Calculated properties

| crystal | symmetry | experimental value | functional | V/N [Å^3/atom] |
|---|---|---|---|---|
| cadmium cyanamide | R-3m | volume 13.10 Å³/atom (diffraction) | HSE06 | 13.3 |